DFT results

- germanium monoarsenide (GeAs) (P6₃/mmc): hybrid DFT (HSE06) theoretical band gap 0.19 eV; vs measured: GeAs (monoclinic layered, C2/m): band gap = 0.8 eV (single crystal, 77 K, scanning tunnelling spectroscopy)
- CuRhO2 (P63/mmc): an optimally tuned hybrid with spin-orbit coupling theoretical band gap 2.43 eV; vs measured: CuRhO2 (3-layer polytype, R-3m): band gap = 1.9 eV (powder, absorption edge in diffuse reflectance)